Compound	Symmetry	System	Theory	Remark	Result	experimental value
ZnIn2S4	-	sheet	rSCAN	doubtful	ionisation energy 6.63 eV	-
GaAlB2N4	P3m1	(11-20) surface, 5.8 Å film	HSE06@PBE	-	calculated E$_{g}$ (direct) 3.230 eV	-
Bi$_{2}$Te$_{2}$S	No. 160	sheet, 2-layer	PBE+D3(BJ)	-	conduction-band effective mass 0.12 mₑ	-
GaSe	-	sheet	HSE06@PBE	-	ionisation energy 6.33 eV	-
Si$_{3}$CGe$_{2}$	No. 119	(100) surface, film thickness 3.6 Å	GGA-PBEsol	-	average nearest-neighbor distance 2.087 Å; distance between the top and bottom atomic planes of the slab 5.744 Å; shortest interatomic distance 1.806 Å	-
HfTeSe	-	sheet	HSE	doubtful: it includes the strain energy of another functional's geometry	mixing energy relative to isostructural HfSe$_{2}$ and HfTe$_{2}$ sheets 9.382 meV/atom	-
CGeSi$_{14}$	No. 115	neutral Li at an interstitial site (Li$_{\mathrm{i}}$), 32-atom supercell, referenced to the pure elements	GGA-PBEsol	-	formation enthalpy -0.01 eV	-
ZnIn$_{2}$Te$_{3}$Se	No. 8	-	PBE+D3(BJ)	-	volume per atom 32.2 Å³ per atom	-
Cd4Se3Te	Pmm2	-	GGA-PBEsol	-	heat of formation -0.51 eV atom⁻¹	-
ordered Ga$_{0.5}$Al$_{0.5}$	No. 166	-	GGA-PBEsol	-	unit cell dimension a 2.866 Å; cell parameter along the c axis 14.32 Å; ρ$_{calc}$ 4.731 g/cm³; average nearest-neighbor distance 2.866 Å; shortest interatomic distance 2.866 Å	-
KF	No. 225	(001) surface, film thickness 5.3 Å	HSE	-	ionisation energy 7.48 eV	KF (Fm-3m): ionisation energy 10.44 eV (photoelectric threshold)
SrIn2As2	P63/mmc	-	PBE0@PBE	doubtful: the k-points may have missed a band edge, or a crossing of bands	calculated max. energy gap near E$_{F}$ 0.411 eV; calculated energy separation between the highest filled and lowest empty states 0.411 eV	-
HfZr2TiN4	Pmm2	neutral N vacancy (site 3 of 4), 32-atom cell, from the pure elements	PET-OMat-S (machine-learned potential)	-	formation enthalpy 3.16 eV	-
TaWN$_{2}$	No. 25	As at the N position (As$_{\mathrm{N}}$) (next to 6 Ta), sublattice concentration 1/12	GGA-PBEsol	doubtful: it includes the strain energy of another functional's geometry	substitutional energy 5.07 eV	-
LaTiO$_{3}$	No. 167	-	GGA-PBE	doubtful: it includes the strain energy of another functional's geometry	heat of formation -3.19 eV atom⁻¹	-
RuCo$_{2}$IrSi$_{8}$	No. 65	-	MACE-MPA-0 (machine-learned potential)	-	volume per atom 14.1 Å³ per atom	-
TiMoN	P3m1	-	GGA-PBEsol	-	bulk modulus K 246 GPa	-
LaSH	P4/nmm	(100) surface, 4.1 Å film	HSE06@PBE	-	calculated E$_{g}$ (direct) 3.744 eV	-
CuAl$_{3}$	No. 221	-	r²SCAN	-	unit cell dimension a 3.887 Å; ρ$_{calc}$ 4.085 g/cm³; average nearest-neighbor distance 2.749 Å; shortest interatomic distance 2.749 Å	-
ordered Zr$_{0.5}$Ti$_{0.5}$O$_{2}$	No. 26	neutral vacant Ti site (Va$_{\mathrm{Ti}}$), 24-atom host supercell	PBE0	doubtful: the moment doesn't fit the electron count, so bands are partly filled on this k-mesh	calculated max. energy gap near E$_{F}$ 1.704 eV; calculated energy separation between the highest filled and lowest empty states 0.000 eV; total magnetic moment per cell 3 Bohr magnetons; largest local magnetic moment (spin contribution) 0.928 Bohr magnetons	undoped Zr0.5Ti0.5O2 (alloy, Pbcn): band gap 3.65 eV (diffuse reflectance at room temperature)
ordered Al$_{0.25}$In$_{0.75}$N	No. 215	Cd at the Al position (Cd$_{\mathrm{Al}}$), sublattice concentration 1/4	GGA-PBEsol	-	substitutional energy 4.86 eV	-
Cs$_{2}$GeCl$_{6}$	No. 225	(111) surface, film thickness 5.9 Å	GGA-PBEsol	-	average nearest-neighbor distance 2.582 Å; distance between the top and bottom atomic planes of the slab 2.714 Å; shortest interatomic distance 2.315 Å	-
4H-Ge	-	(0001) surface, 20.0 Å slab, dangling bonds saturated with H	r²SCAN	-	surface formation energy with respect to the bulk and H$_{2}$ molecules 0.273 J/m^2	-
Ti$_{2}$PtNiGe$_{2}$	No. 160	-	GGA-PBEsol	without LO-TO splitting	ω$_{max}$(Γ) 296 cm^-1	-